Simulation summary

Calculations on alpha-TiAu with MACE-MPA-0 (machine-learned potential) yield a volume of 16.8 Å³/atom. In the lab, TiAu (Pm-3m) shows a volume of 17.23 Å³/atom (diffraction).
With DFT-PBEsol, we obtain for Zr₃MnO (Pm-3m) a lowest ω_opt(Γ) (< 0 if imaginary) of 130.0 cm^-1.
With PET-OMAD-S (machine-learned potential), we obtain for Cs2Li4BrCl5 (I-42m) a bulk elastic modulus of 22 GPa.
Calculations on LaAgPt2Al2 (Cccm) with hybrid DFT (HSE06) yield a highest zone-center phonon frequency of the computed cell of 372.8 cm^-1.